Simulation summary

PbCsBrCl2 perovskite in P4/mmm, tetragonal / r²SCAN+rVV10 / volume per atom 37.3 Å³/atom
hexagonal CuS / DFT-PBEsol / volume per atom 16.3 Å³/atom [experiment: volume 16.82 Å³/atom (55 K, diffraction)]